Calculated properties

Formula  Space group  Functional  Bulk modulus K [GPa]  observed
Ni7SnGe12O32  Cm, #8  r2SCAN+U  152  -
fayalite (Fe2SiO4)  -  r2SCAN+rVV10  145  bulk modulus 137.9 GPa (ultrasonic resonance)
La2Mn3FeSi4  P-4m2  r²SCAN  92  -
Ca3CuAg2  Pnma, #62  r2SCAN+rVV10  39  -